DFT results

Hf2V3Co (R-3m), +1% uniaxial strain along [11-20] / hybrid DFT (HSE06) / computed energy gap 0.00 eV
ordered Cd0.5Zn0.5S0.75Se0.25 (P3m1) / hybrid DFT (HSE06) / computed energy gap 1.84 eV
beta-magnesium silicide / DFT-PBEsol (remark: doubtful: the gap is so narrow that the bands may be crossed or inverted) / computed energy gap 0.11 eV [experiment: band gap = 0.77 eV (antifluorite, 0 K, indirect)]
BaS2 (barium disulfide) (I4/mcm), biaxial ε∥ = +0.5%, (001) plane / PBEsol+SOC / computed energy gap 1.29 eV [experiment: BaS2 (C2/c): band gap = 2.72 eV (nanostructure, diffuse reflectance)]